formula  system  measured  functional  calculated minimum direct band gap [eV]
wurtzite ZnTe  (10$\bar{1}$0) surface, film 14.8 angstroms in thickness  ZnTe (P63mc): band gap 2.3 eV (nanostructure, micro-photoluminescence of single nanowires at room temperature)  HSE06@PBE  2.476
trirutile-type MgBi$_2$O$_6$  (100) surface, film 4.9 angstroms in thickness  MgBi2O6 (P42/mnm): band gap 1.8 eV (approximate, n-type conducting)  r2SCAN0  3.151